First-principles data

compound	symmetry	system	method	remark	result	experiment
Mg7ZnO8	Pmmm	neutral missing magnesium atom (v_Mg) (site 3 of 4), supercell of 32 atoms	HSE06	doubtful: the moment doesn't fit the electron count, so bands are partly filled on this k-mesh	computed maximum gap around the Fermi energy 5.313 eV; computed gap between the highest occupied and lowest unoccupied levels 0.000 eV; total spin moment per cell 1 μB; largest local magnetic moment (spin contribution) 0.112 μB	-
Mg3CdSn2O8	C2/m	Nb substituting for Sn, 1 in 4	HISS	doubtful	computed maximum gap around the Fermi energy 2.066 eV	-
MgCdSSe	Pm	-	vdW-DF-cx	-	computed maximum gap around the Fermi energy 1.643 eV; computed gap between the highest occupied and lowest unoccupied levels 1.643 eV	-
Cs2MoCl4I2	I4/mmm	-	BEEF-vdW	-	computed maximum gap around the Fermi energy 0.751 eV; computed gap between the highest occupied and lowest unoccupied levels 0.000 eV	-
ilmenite-type magnesium metatitanate	-	cobalt incorporated on the titanium sublattice (Co_Ti), 1 in every 8 substituted	HSE06	-	computed maximum gap around the Fermi energy 2.560 eV; computed gap between the highest occupied and lowest unoccupied levels 2.560 eV; total spin moment per cell 5 μB; largest local magnetic moment (spin contribution) 3.324 μB	undoped MgTiO3 (geikielite, R-3): band gap 3.7 eV
Cd4Zn3SeTe6	R3m	neutral Cd vacancy (site 1 of 4), 42-atom cell	LDA	-	computed maximum gap around the Fermi energy 0.215 eV; computed gap between the highest occupied and lowest unoccupied levels 0.000 eV	-
Tl2HgSiSe4	I-42m	-	HSE06	-	computed maximum gap around the Fermi energy 1.430 eV; computed gap between the highest occupied and lowest unoccupied levels 1.430 eV	-
Ba2SiSSe3	P21/m	neutral Ba vacancy (11-fold site), 28-atom cell	PBEsol	-	computed maximum gap around the Fermi energy 2.326 eV; computed gap between the highest occupied and lowest unoccupied levels 0.000 eV	-
HgO	P3221	H substituting for O, 3.7% H	r²SCAN+D3(BJ)	-	computed maximum gap around the Fermi energy 1.599 eV; computed gap between the highest occupied and lowest unoccupied levels 0.000 eV	undoped HgO (Pnma): band gap 2.19 eV (powder, photoconductivity)
Ga3P2As	Pm	-	LDA	-	computed maximum gap around the Fermi energy 1.248 eV; computed gap between the highest occupied and lowest unoccupied levels 1.248 eV	-
Cu2Nb8O21	C2/m	-	DD-RSH-CAM	-	computed maximum gap around the Fermi energy 3.281 eV; computed gap between the highest occupied and lowest unoccupied levels 3.281 eV	band gap 1.65 eV (powder, UV-vis diffuse reflectance)
Mg3ZnSi2O8	P-3m1	-	HSE06	-	computed maximum gap around the Fermi energy 6.050 eV; computed gap between the highest occupied and lowest unoccupied levels 6.050 eV	-
Ba4PbSn3O12	Im-3m	-	r²SCANh	doubtful	computed maximum gap around the Fermi energy 1.466 eV	-
YTiSi2O7	C2	neutral missing oxygen atom (v_O) (site 4 of 4), supercell of 33 atoms	HSE06	-	computed maximum gap around the Fermi energy 3.030 eV; computed gap between the highest occupied and lowest unoccupied levels 3.030 eV; total spin moment per cell 3 μB; largest local magnetic moment (spin contribution) 0.783 μB	-
AlSCl	-	sheet	HSE06	-	computed maximum gap around the Fermi energy 4.773 eV; computed gap between the highest occupied and lowest unoccupied levels 4.773 eV	-
SiC2N4	Pn-3m	tungsten incorporated on the silicon sublattice (W_Si), 1 in every 8 substituted	HSE06	-	computed maximum gap around the Fermi energy 2.018 eV; computed gap between the highest occupied and lowest unoccupied levels 1.721 eV; total spin moment per cell 2 μB; largest local magnetic moment (spin contribution) 0.609 μB	-
GaAlBN3	Cc	neutral Al-on-B antisite, 36-atom cell	HSE06	-	computed maximum gap around the Fermi energy 5.380 eV; computed gap between the highest occupied and lowest unoccupied levels 5.380 eV	-
Ga3Al2P2As3	C2	-	HSE06	-	computed maximum gap around the Fermi energy 2.141 eV; computed gap between the highest occupied and lowest unoccupied levels 2.141 eV	-
BeAg2SnSe4	I-42m	copper incorporated on the beryllium sublattice (Cu_Be), 1 in every 4 substituted	HSE06	-	computed maximum gap around the Fermi energy 0.516 eV; computed gap between the highest occupied and lowest unoccupied levels 0.000 eV	-
Cd6STe5	P3m1	neutral Cd vacancy (site 4 of 6), 36-atom cell	HSE06	-	computed maximum gap around the Fermi energy 0.729 eV; computed gap between the highest occupied and lowest unoccupied levels 0.000 eV; largest local magnetic moment (spin contribution) 0.127 μB	-
Sc2InN3	P4/mmm	Se substituting for N (next to 1 In and 5 Sc), 1 in 24	r2SCAN	-	computed maximum gap around the Fermi energy 0.517 eV; computed gap between the highest occupied and lowest unoccupied levels 0.000 eV	-
scandium sesquisulfide	R-3	neutral missing scandium atom (v_Sc) (site 1 of 3), supercell of 30 atoms	r2SCAN	doubtful: a missing or small moment may come from starting with too little spin, or none	computed maximum gap around the Fermi energy 1.678 eV	undoped Sc2S3 (Fddd): band gap 2.8 eV
InSbF6	C2/m	-	HSE06	-	computed maximum gap around the Fermi energy 4.130 eV; computed gap between the highest occupied and lowest unoccupied levels 4.130 eV	-
Ga3Al2As3Sb2	Imm2	-	HLE17	-	computed maximum gap around the Fermi energy 0.572 eV; computed gap between the highest occupied and lowest unoccupied levels 0.572 eV	-